crystal & space group & method & mean atomic volume [Å3/atom] & observed \\
\hline
K2AgPdCl6 & P4/mnc & HSEsol & 24.4 & - \\
DyCuOSe & #129 & r2SCANh & 16.3 & - \\
MnFe3 & P63/mmc & PBE & 10.7 & - \\
Fe$_{7}$O$_{9}$F$_{3}$ & #1 & r2SCAN+U & 10.8 & - \\
Ta$_{2}$VGeC & #63 & r²SCAN & 13.8 & - \\
BaSrO2 & P4/mmm & r²SCAN & 19.4 & - \\
(N$_{2}$H$_{4}$)(Se$_{6}$Br$_{4}$) & #2 & r2SCAN+D4 & 22.0 & - \\
Nb$_{2}$Co$_{2}$GeSi & #160 & r²SCAN & 14.9 & - \\
CdSbS$_{2}$Br & #12 & r2SCAN+rVV10 & 24.5 & volume 24.56 Å³/atom (293 K, diffraction) \\
Zr3Nb2Si4 & P41212 & r²SCAN & 17.2 & - \\
YCuOSe & #129 & r2SCANh & 16.4 & - \\
ThAuGa & #186 & r²SCAN & 22.8 & - \\
Ta9Te4 & R-3m & r2SCAN+rVV10 & 23.2 & - \\
LiVS2 & P-3m1 & PBE & 15.5 & volume 15.19 Å³/atom (diffraction) \\
RuPt3 & Pm-3m & r²SCAN & 15.1 & - \\
K$_{3}$TaTe$_{4}$ & #114 & PBE & 41.0 & - \\